- Ag3Cu2NiSb2 (space group Amm2): GGA-PBE (remark: doubtful: it relaxed to a cell whose proportions differ from the given one's by over 8%) cell volume per atom 17.9 Å³/atom
- Co6MoW (space group P-6m2): r2SCAN meta-GGA mean density of states in a window of roughly ±0.2 eV centred on E_F 0.638 states/eV per atom, spin polarization near the Fermi level 21.40 %, maximum site-projected spin moment 0.810 μB
- BaCaO6Ti2 (space group P4mm), (001) biaxial strain, ε = +2%: MACE-MPA-0 (machine-learned potential) strain energy E_s 7.073 meV atom⁻¹, mean in-plane normal stress in the tension-positive convention 4.583 GPa
- proustite (silver orthothioarsenite): GGA-PBEsol (remark: without LO-TO splitting) highest optical phonon frequency at Γ 356 cm-1; vs experiment: highest zone-centre phonon = 364 cm⁻¹ (powder, 77 K, infrared absorption)
- F2IRb (space group R-3m): GGA-PBE electron effective mass 1.45 m_0
- AlB3P2Sb2 (space group Amm2): PET-MAD-S 1.6 (machine-learned potential) (remark: without LO-TO splitting) highest optical phonon frequency at Γ 669 cm-1
- AlInSb2 (space group Pmc2_1): HSE06@PBE theoretical band gap E_g 1.17 eV
- K2NiF4-type La2NiO4: GGA-PBEsol magnetic moment per atom 0.15 μB per atom
- ZrSiTe (zirconium silicon telluride) (space group P4/nmm), -3% [110] uniaxial strain: PBE+D3(BJ) σ_uniaxial (tensile > 0) -6.577 GPa
- Si3Sn (space group P3m1), +1.6% (0001) biaxial strain, out-of-plane dimension fixed: GGA-PBE mean NN distance 2.458 angstrom, shortest bond length from Si to its first coordination sphere 2.387 angstrom, maximum first-shell Si–neighbour separation r_max 2.643 angstrom
- O6PbSr2Ti (space group P4/mmm): SevenNet-0 (machine-learned potential) C44 63.66 GPa, Hill-averaged Poisson ratio 0.259, speed of sound (longitudinal, polycrystalline) 6.063 km/s, polycrystalline transverse sound velocity 3.460 km/s, Debye temperature from elastic constants 475.5 K
- In2SSe (space group Pmn2_1), at 4 GPa: GGA-PBE maximum first-shell S–neighbour separation r_max 2.621 angstrom, volume strain ε_V -14.58 %